Computed values

Co2RuSi2 (space group I4/mmm)
functional: HSE06
energy of formation: 0.06 eV per atom

Zr3FeRh2 (space group P4/mmm)
functional: SevenNet-0 (machine-learned potential)
remark: doubtful: it relaxed to a cell whose proportions differ from the given one's by over 8%
energy of formation: -0.60 eV per atom

Ta2W3Ru2 (space group R-3m)
functional: r²SCAN
energy of formation: -0.05 eV per atom

Sc3SeS2 (space group Cmcm)
functional: r²SCAN
energy of formation: -2.00 eV per atom

NiB (space group I41/amd)
functional: PBEsol
energy of formation: -0.29 eV per atom
measured: NiB (orthorhombic, Cmcm): formation enthalpy = -46.4 kJ/mol (298 K)

SnW4S3Se7 (space group P3m1)
functional: vdW-DF3-opt2
energy of formation: -0.35 eV per atom

GeRu2O6 (space group P-31m)
functional: r²SCAN
energy of formation: -1.25 eV per atom

In4N3P (space group Cm)
functional: AM05
remark: doubtful: it includes the strain energy of another functional's geometry
energy of formation: 0.02 eV per atom

Pt5Au (space group P-62m)
functional: LDA
remark: doubtful: it includes the strain energy of another functional's geometry
energy of formation: 0.12 eV per atom

CuAgHgGeS3Te (space group P1)
functional: rVV10
remark: doubtful: it includes the strain energy of another functional's geometry
energy of formation: -0.24 eV per atom

CdIn2SiP4 (space group I-42m)
functional: mBEEF
remark: doubtful: it includes the strain energy of another functional's geometry
energy of formation: -0.28 eV per atom

Ni5SbTe2 (space group I4/mmm)
functional: vdW-DF-cx
remark: doubtful: it includes the strain energy of another functional's geometry
energy of formation: -0.21 eV per atom

LaCd2 (space group P6/mmm)
functional: r²SCAN
energy of formation: -0.42 eV per atom

Nb2CN (space group Pmmn)
functional: MS0
remark: doubtful: it includes the strain energy of another functional's geometry
energy of formation: -0.76 eV per atom

AuNiSb2 (space group P-3m1)
functional: SevenNet-0 (machine-learned potential)
energy of formation: -0.18 eV per atom

Sc2AsSe (space group P4/mmm)
functional: TM
energy of formation: -1.60 eV per atom

Tl2BaPtO4 (space group I-4m2)
functional: HSE06
energy of formation: -0.90 eV per atom

SrSn2 (space group P-3m1)
functional: SG4
energy of formation: -0.56 eV per atom

Heusler Rh2CuSn
functional: rev-vdW-DF2
energy of formation: -0.08 eV per atom

TaTi2N3 (space group Amm2)
functional: PET-OMAD-S (machine-learned potential)
energy of formation: -1.55 eV per atom

Cu3Pt (space group I4/mmm)
functional: r²SCAN
energy of formation: -0.14 eV per atom
measured: Cu3Pt (Pm-3m): formation enthalpy = -43.2 kJ/mol

Au3Cd2 (space group I4/mmm)
functional: mBEEF
remark: doubtful: it includes the strain energy of another functional's geometry
energy of formation: -0.15 eV per atom

MgPb4Se2Te3 (space group R3m)
functional: LDA
remark: doubtful: it includes the strain energy of another functional's geometry
energy of formation: -0.27 eV per atom

MgCd3Pb2O8 (space group R-3m)
functional: PBEsol
energy of formation: -1.20 eV per atom